Calculated properties

PBEsol gives antifluorite lithium selenide (remark: without LO-TO splitting) a highest Γ-point phonon frequency of 352 cm-1.

PBE0@PBE predicts that Ag1 B1 Mg1 O3 (C2/c, no. 15) (in the NaMgBO3 lattice) has a calculated band gap of 3.4 eV.

r2SCAN gives Hf1 Nb1 O8 Ti2 (Pmmm, no. 47) a magnetic moment of 0.0 Bohr magnetons per atom.

PBE predicts that Mn1 O6 Pd1 Ti2 (R3, no. 146) (in the MnNiTi2O6 lattice) has a D(E) averaged from about 0.2 eV below to about 0.2 eV above EF of 0.838 states/eV per atom, a degree of spin polarisation around EF of 12.59 % and a largest on-site spin moment of 3.707 Bohr magnetons.

rev-vdW-DF2 predicts that Ge2 Sb4 Se3 Te5 (R3m, no. 160) has a D(E) averaged from about 0.4 eV below to about 0.4 eV above EF of 0.372 states/eV per atom.

PBE+U predicts that Mn2 Ni1 O8 P2 (P2_1/c, no. 14) has a largest on-site spin moment of 4.640 Bohr magnetons.

PBEsol predicts that C1 Ge1 Si4 (Imm2, no. 44) (+3% [100] uniaxial strain) has a D(E) averaged from about 0.2 eV below to about 0.2 eV above EF of 0.111 states/eV per atom, an E_strain of 6.882 meV per atom and a uniaxial stress σ (positive in tension) of 4.281 GPa.

PBE+U predicts that RbVWO6 (Ima2) has a magnetic moment of 0.0 Bohr magnetons per atom.

PBE predicts that Fe2 Mn1 Ni9 (P4/mmm, no. 123) (under biaxial strain of -0.5% in the (001) plane) has a magnetic moment of 1.2 Bohr magnetons per atom.

PBEsol predicts that a nanosheet of C2 Nb1 Sb1 has an a-axis lattice constant of 3.382 Å, an average nearest-neighbor distance ⟨dNN⟩ of 2.088 Å, a thickness d from the bottommost to the topmost atom of 3.651 Å, a shortest Nb–X distance (X in the first shell) of 2.018 Å and a longest Nb–X distance (X = first-shell neighbor) of 2.102 Å.

PET-MAD-S 1.6+D3(BJ) (machine-learned potential) predicts that B7 In1 N4 P4 (Pmm2, no. 25) has a ΔHf of -0.4 eV/atom.

PBEsol gives AlB2-type HfB2 (P6/mmm) (remark: without LO-TO splitting) a highest Γ-point phonon frequency of 823 cm-1.

r2SCAN predicts that O6 Pb2 Sn1 Ti1 (P4mm, no. 99) (remark: doubtful) has an effective mass of electrons of 0.82 m₀.

PET-MAD-S 1.6 (machine-learned potential) gives ScAlN2 (P3m1) an average volume per atom of 12 Å³/atom.

PBE gives Ta4NbC5 (R-3m) (-3% uniaxial strain along [0001], other dimensions held) an average nearest-neighbor distance ⟨dNN⟩ of 2.214 Å, a shortest Ta–X distance (X in the first shell) of 2.208 Å and a longest Ta–X distance (X = first-shell neighbor) of 2.220 Å.

PET-OMAD-S (machine-learned potential) gives Nb1 Se5 Ta1 (Pm, no. 6) a softest optical mode frequency at q = 0 (negative if unstable) of 21.80 cm-1.

CHGNet 0.3.0 (machine-learned potential) gives zinc-blende gallium(III) arsenide (F-43m, no. 216) an average volume per atom of 24 Å³/atom. Measurements on it find a volume of 22.59 Å³/atom (diffraction).

PET-MAD-S 1.6 (machine-learned potential) gives F4 Na3 Rb1 (Cmmm, no. 65) a ΔHf of -2.9 eV/atom.

r2SCAN predicts that Al2 Ni1 (P-3m1, no. 164) has a calculated band gap of 0.0 eV.

r2SCAN predicts that Cu1 Mg1 (Pm-3m, no. 221) (shear strain of +2.25% between the [001] and [110] directions) (remark: without LO-TO splitting) has a highest Γ-point phonon frequency of 253 cm-1.

SevenNet-0 (machine-learned potential) gives Hf1 O9 Pb3 Sn2 (P4/mmm, no. 123) an average volume per atom of 14 Å³/atom.

PBEsol gives NdPd2Si2 (I4/mmm) (+2.4% biaxial strain in the (001) plane, other dimensions held) an average nearest-neighbor distance ⟨dNN⟩ of 2.608 Å, a shortest Nd–X distance (X in the first shell) of 3.231 Å and a longest Nd–X distance (X = first-shell neighbor) of 3.285 Å.

PBEsol gives Pb6ZnTe7 (R-3m) a ΔHf of -0.3 eV/atom.

PBE predicts that Br1 Cs1 F1 (I4/mmm, no. 139) (under biaxial strain of +1.5% in the (001) plane) has an average volume per atom of 31 Å³/atom.